DFT results

formula; symmetry; method; average volume per atom [Å³ per atom]; experiment
TiRh; Cmcm, No. 63; r²SCAN; 14.7; TiRh (P4/mmm): volume 14.60 Å³/atom (diffraction)